First-principles data

compound, space group, system, method, remark, computed smallest direct gap [eV], experiment
GaTe (gallium telluride), -, "sheet, biaxially strained in plane by -0.5%", PBE0@PBE, -, 2.748, -
rutile germania, P42/mnm, -, DFT-PBEsol, -, 1.566, "band gap = 4.6 eV (rutile, single crystal, spectroscopic ellipsometry)"
Ga3AlP2As2, Pmm2, -, GW (G0W0 from PBE), -, 1.831, -
HfSiGe2O8, P-1, -, DFT-PBE, -, 2.121, -
wurtzite magnesium telluride, P63mc, -, HSE03, -, 3.089, "band gap = 3.49 eV (β, wurtzite, direct)"
BaTiO2S, Pm, -0.8% strain applied along the [010] axis, GW (G0W0 from PBEsol), -, 3.449, -
BaSrZn2O2S2, Amm2, -2.25% (001) biaxial strain, r2SCAN+rVV10, -, 3.078, -
InTe (indium monotelluride), C2/m, "(001) biaxial strain, ε_∥ = -4.5%, ε_⊥ = 0", PBE+D3(BJ), doubtful: the gap is so narrow that the bands may be crossed or inverted, 0.276, "unstrained InTe (I4/mcm): band gap = 0.22 eV (polycrystal, optical absorption)"
spinel magnesium indium oxide, -, under an applied pressure of 1.5 GPa, PBEsol+D3(BJ), -, 1.969, -
Zr2SSe3, P3m1, -, HSEsol, -, 1.576, -
wurtzite gallium phosphide, -, -, HSE06@PBE, -, 2.162, "GaP (P63mc): band gap = 2.19 eV (nanostructure, film, 10 K, photoluminescence excitation)"
Cd2SSe, R3m, +1.5% (0001) biaxial strain, HSE06@PBE, -, 1.524, -
gallium aluminum nitride (Ga5AlN6), P3m1, +0.5% strain applied along the [11-20] axis, DFT-PBE, -, 2.258, -
yttrium gallium aluminum nitride (YGaAl2N4), C2/m, -, DFT-r2SCAN, -, 2.443, -
MgZnO2, Pmn21, "+1.6% biaxial strain in the (001) plane, other dimensions held", PBEsol+D3(BJ), -, 1.670, "MgZnO2 (alloy, P63mc): band gap = 4.5 eV (film)"
tin lead zirconium oxide (SnPbZr2O6), Pmm2, +0.75% strain applied along the [010] axis, HSE06@PBE, -, 2.681, -
scandium indium aluminum nitride (Sc2InAlN4), P2/m, -1.5% (001) biaxial strain, GW (G0W0 from PBE), -, 2.595, -
corundum-type gallium(III) oxide, -, +2% (0001) biaxial strain, DFT (LDA), -, 2.491, "unstrained Ga2O3 (corundum, R-3c): smallest direct gap = 5.32 eV"
MgSiN2 (magnesium silicon nitride), P3m1, -, B3LYP, -, 3.326, "MgSiN2 (Pna21): smallest direct gap = 6.35 eV (film, optical transmittance)"
Ga3AlAs4, P3m1, +2.4% uniaxial strain along [0001], PBE0, -, 1.858, "Ga0.75Al0.25As (alloy, F-43m): band gap = 1.81 eV (film, 300 K, direct, reflectivity)"
scandium gallium nitride (ScGaN2), P-4m2, +1.5% strain applied along the [100] axis, DFT-PBEsol, -, 2.692, -
LuPO4 (lutetium phosphate), P6222, -, DFT-PBEsol, -, 5.327, LuPO4 (I41/amd): optical gap = 8.6 eV (host exciton creation energy)
CdS, P63mc, at 4.5 GPa, PBE0@PBE, -, 2.804, "CdS (sphalerite, F-43m) at ambient pressure: band gap = 2.42 eV (298 K)"
cubic indium arsenide, F-43m, -, HSE03, -, 0.294, "band gap = 0.35 eV (zincblende, 300 K)"